Computed values

Compound & Symmetry & Case & experiment & Theory & Remark & Result \\
\hline
Mg4Rb2Cs2Sb3As & I4mm & - & - & DFT-r2SCAN & - & electron effective mass 0.32 m_e \\
KNCO & R3m & - & - & optB88-vdW & - & lowest zone-center optical phonon frequency (negative if imaginary) 144.5 cm^-1 \\
AlNaGeSe4 & I-4 & - & - & DFT-PBEsol & - & atomic volume 26.4 Å3/atom \\
Ni2PtAl5 & I4/mmm & - & - & DFT-r2SCAN & - & N(E) within ~0.2 eV of E_F 0.233 states/eV per atom; VRH shear modulus G 69.85 GPa; VRH Young's modulus 183.0 GPa; elastic constant C11 251.5 GPa; elastic constant C12 102.0 GPa; elastic constant C13 135.1 GPa \\
CrGd2O6 & I-42m & - & - & MVS & doubtful & electron effective mass 1.55 m_e \\
MnCuNaSe2 & Cm & ε_biax = +0.8% in the (001) plane & - & DFT-PBEsol & - & maximum local spin moment 3.833 Bohr magnetons; strain energy 0.730 meV/atom; mean in-plane stress σ_∥ (positive = tensile) 0.777 GPa \\
HfBa2Se4 & P21/m & - & - & DFT-PBEsol & - & atomic volume 32.0 Å3/atom \\
AlCd2LiTe4 & I-42m & - & - & DFT-r2SCAN & without LO-TO splitting & highest-frequency Γ mode without LO–TO splitting 310 cm^-1 \\
C2I4O2Pt2 & C2/c & at 4 GPa & - & rev-vdW-DF2 & - & computed bandgap energy 1.06 eV \\
HfZr2N & Immm & - & - & DFT-r2SCAN & - & lattice constant a 3.353 angstrom; lattice constant b 4.369 angstrom; lattice constant c 9.876 angstrom; ρ 8.607 g/cm³; mean nearest-neighbour distance 2.228 angstrom; shortest bond length from Zr to its first coordination sphere 2.271 angstrom \\
H3PO4 & Cm & - & H3PO4 (P212121): volume 8.41 Å³/atom (295 K, diffraction) & HSE06+D3 & - & atomic volume 9.5 Å3/atom \\
bcc Ag & - & at 5 GPa & - & SCC-DFTB (tight binding) & - & N(E) within ~0.2 eV of E_F 0.340 states/eV per atom; mean carrier speed at the Fermi energy 11.66 10⁵ m/s \\
Ag2S3 & Immm & - & - & DFT (LDA) & - & computed bandgap energy 0.00 eV \\
AlAsO4 & C2221 & ε_biax = -1% in the (001) plane & - & HLE16 & - & computed lowest direct band-gap energy E_dir 4.950 eV \\
niningerite (MgS) & - & - & volume 17.61 Å³/atom (diffraction) & PET-MAD-S 1.6 (machine-learned potential) & - & atomic volume 17.6 Å3/atom \\
NiMo2Si2 & C2/m & - & - & DFT-PBEsol & - & N(E) within ~0.2 eV of E_F 0.528 states/eV per atom \\